Calculations on SrCu$_2$Sb$_2$ in P4/nmm (-0.5% biaxial strain in the (001) plane) with PET-OMAD-S (machine-learned potential) yield a cell volume per atom of 21.6 A^3/atom.

With PET-OMat-S (machine-learned potential), we obtain for Ti3VB4 in Pm a cell volume per atom of 10.3 A^3/atom.

With MS2, we obtain for Ti2N2ClBr in Pmm2 (remark: doubtful) a directionally averaged hole effective mass (harmonic mean) of 0.354 mₑ.

Calculations on Ge5SSe2Te2 in Cm (-1.5% biaxial strain in the (001) plane) with DFT-LDA yield an E$_{strained}$ − E$_{unstrained}$ of 2.710 meV per atom and a mean in-plane normal stress in the tension-positive convention of -1.304 GPa.

Calculations on Mg7ZnO8 in Cmmm (-0.75% uniaxial strain along [100]) with rigid-ion Morse (force field) yield a cell volume per atom of 9.4 A^3/atom.

Calculations on In2Ga2AlP5 in Cm (-2% biaxial strain in the (010) plane) with DFT (PBEsol) yield a directionally averaged hole effective mass (harmonic mean) of 0.241 mₑ, an E$_{strained}$ − E$_{unstrained}$ of 9.048 meV per atom and a mean in-plane normal stress in the tension-positive convention of -3.246 GPa.

Calculations on TaGe in Cmmm with PW91 yield a cell volume per atom of 19.7 A^3/atom.

With DFT (PBEsol), we obtain for ZnCdAl4O8 in F-43m a ΔH$_f$ of -2.62 eV atom⁻¹.

Calculations on Mg3Cd2ZnSe6 in P1 (P1 order with 50% unlike pairs) with DFT (PBEsol) yield a cell volume per atom of 26.2 A^3/atom.

With DFT (PBE), we obtain for AuCuO in Cmme (on the lattice of InCuO) (remark: doubtful: it relaxed to a cell whose proportions differ from the given one's by over 8%) a density of states N(E) averaged over approximately E$_F$ ± 0.4 eV of 0.307 states/eV per atom.

Calculations on zinc-blende GaAs (-1.5% biaxial strain in the (001) plane) with MACE-MPA-0 (machine-learned potential) yield a wavenumber of the lowest-lying optical phonon at the Brillouin zone centre (negative if imaginary) of 250.6 cm-1.

With PET-MAD-S 1.6 (machine-learned potential), we obtain for W$_2$MoN$_3$ in P3m1 a stiffness matrix element C44 of 38.14 GPa.

Calculations on LaYAl2O6 in I-42m (+0.8% biaxial strain in the (001) plane) with DFT (PBEsol) yield a length of lattice vector a of 5.299 Å, a lattice parameter c of 7.496 Å, a mass per unit volume of 5.960 g cm⁻³, a mean nearest-neighbour distance of 1.995 Å, a min. O–1NN distance of 1.874 Å and a maximum distance from O to its first-shell neighbors of 1.913 Å.

With DFT (PBEsol), we obtain for CaZnPt$_2$F$_{12}$ in P-1 (remark: doubtful) a directionally averaged hole effective mass (harmonic mean) of 4.481 mₑ.

With DFT-LDA, we obtain for L12 YIn$_3$ a modulus of rigidity (Hill average) of 32.71 GPa, a Hill-averaged Young's modulus of 84.73 GPa, a stiffness matrix element C11 of 109.7 GPa, a stiffness matrix element C12 of 48.67 GPa, a stiffness matrix element C44 of 34.26 GPa and a polycrystalline Poisson's ratio ν (Hill average) of 0.295.

Calculations on MnSe in R-3m (+2% biaxial strain in the (11-20) plane) with HSEsol yield a max. atomic spin moment m$_s$ of 4.407 Bohr magnetons.

With DFT (PBEsol), we obtain for KLiNb$_2$O$_6$ in C2 (+1.6% biaxial strain in the (001) plane) (remark: doubtful) an electron effective mass of 4.27 mₑ.

Calculations on AuCuSnBi in P3m1 with MACE-MPA-0 (machine-learned potential) (remark: without LO-TO splitting) yield an ω$_{max}$(Γ) of 168 cm-1.

With r2SCAN meta-GGA, we obtain for Sn$_2$SeTe in P4/mmm (+2.25% biaxial strain in the (100) plane, other dimensions held) an E$_{strained}$ − E$_{unstrained}$ of 9.832 meV per atom and a mean in-plane normal stress in the tension-positive convention of 2.212 GPa.

Calculations on double perovskite Sr$_2$ZnWO$_6$ in P2$_1$/c (+0.75% uniaxial strain along [010]) with HSE06@PBE yield a calculated E$_g$ (direct) of 5.147 eV.

With PET-MAD-S 1.6 (machine-learned potential), we obtain for TiWSi$_4$ in Amm2 (+2% uniaxial strain along [100], other dimensions held) an E$_{strained}$ − E$_{unstrained}$ of 3.860 meV per atom and a uniaxial stress (+ tensile, − compressive) of 4.192 GPa.

Calculations on Ti2InC in P63/mmc (+2.25% uniaxial strain along [11-20]) with DFT (PBE) yield a cell volume per atom of 15.5 A^3/atom.

With MS2, we obtain for Ti$_2$NBr in Pmm2 (remark: doubtful: it includes the strain energy of another functional's geometry) a ΔH$_f$ of -0.90 eV atom⁻¹.

With PBE+D3(BJ), we obtain for ZrSSe in P3m1 a cell volume per atom of 22.9 A^3/atom.

Calculations on Zr2GeSiO8 in I-4 (-3% biaxial strain in the (001) plane, other dimensions held) with rigid-ion Morse (force field) yield an E$_{strained}$ − E$_{unstrained}$ of 44.44 meV per atom and a mean in-plane normal stress in the tension-positive convention of -24.91 GPa.

Calculations on cubic ZrO$_2$ in Fm-3m with GW (G0W0@LDA) yield a calculated E$_g$ (direct) of 5.364 eV. Experimentally, ZrO2 (monoclinic, P21/c) has a smallest direct gap of 5.3 eV (electron energy loss spectroscopy).

Calculations on Ti2WAl5 in Pmm2 (+2% biaxial strain in the (001) plane) with DFT (PBEsol) yield a density of states N(E) averaged over approximately E$_F$ ± 0.2 eV of 0.560 states/eV per atom, an E$_{strained}$ − E$_{unstrained}$ of 6.022 meV per atom and a mean in-plane normal stress in the tension-positive convention of 3.140 GPa.

With r2SCAN meta-GGA, we obtain for SnSi$_3$ in R3m (+1.5% uniaxial strain along [11-20]) a wavenumber of the lowest-lying optical phonon at the Brillouin zone centre (negative if imaginary) of 82.13 cm-1.

With r2SCAN meta-GGA, we obtain for Rh2O3(II)-type In$_2$O$_3$ a cell volume per atom of 12.4 A^3/atom. In the lab, In2O3 (R-3c) shows a volume of 12.61 Å³/atom (diffraction).

With r2SCAN meta-GGA, we obtain for In$_2$GaAlO$_6$ in Cm (-3.6% biaxial strain in the (100) plane) an E$_{strained}$ − E$_{unstrained}$ of 21.41 meV per atom and a mean in-plane normal stress in the tension-positive convention of -8.318 GPa.

Calculations on Sn$_2$SSe$_3$ in P-3m1 (P-3m1 order with 25% unlike pairs) with r2SCAN+D3(BJ) yield a relative energy vs. P3m1 ordering of 0.155 meV per atom.

With PET-MAD-S 1.6+D3(BJ) (machine-learned potential), we obtain for m-HfO$_2$ (-0.75% biaxial strain in the (001) plane) a cell volume per atom of 11.4 A^3/atom. As measured, unstrained HfO2 (P21/c) has a volume of 11.53 Å³/atom (diffraction).